Simulation summary

## altaite (PbTe), -1.2% axial strain in the [001] direction
GGA-PBEsol results
remark: without LO-TO splitting
highest Γ-point phonon frequency: 57 cm^-1
expt.: unstrained PbTe (rock salt, Fm-3m): highest zone-centre phonon 18 cm⁻¹ (5 K, optical spectroscopy)

## CrWN2 (space group P4/mmm)
GGA-PBEsol results
cell volume per atom: 9.4 A^3/atom

## Na2InCrO4 (space group C2/m), under biaxial strain of +0.75% in the (001) plane
GGA-PBE results
cell length a: 11.10 Å
unit-cell parameter b: 3.175 Å
lattice parameter c: 5.468 Å
ρ: 4.838 g/cc
mean NN distance: 2.159 Å
distance from chromium to the closest atom in its first coordination shell: 2.061 Å

## SrPbZr2O6 (space group Amm2)
GGA-PBEsol results
electron effective mass m*: 0.71 m₀

## Sc6FeSb2 (space group P-62m), under biaxial strain of -3% in the (0001) plane
PET-OMAD-S (machine-learned potential) results
energy difference ΔE with respect to the unstrained lattice: 15.19 meV/atom
average in-plane stress (σxx + σyy)/2 (tensile > 0): -3.939 GPa

## TaRuCoTi (space group P4mm)
PET-OMat-S (machine-learned potential) results
E_f: -0.40 eV per atom

## Ta3NbCr2N6 (space group Pm), ISPIN = 1
r²SCAN results
remark: doubtful: it includes the strain energy of another functional's geometry
E − E(FM start): 431.1 meV per Cr atom

## W3MoSe4Te4 (space group Pmm2), +2% uniaxial strain along [001]
GGA-PBEsol results
remark: doubtful
electron effective mass m*: 0.46 m₀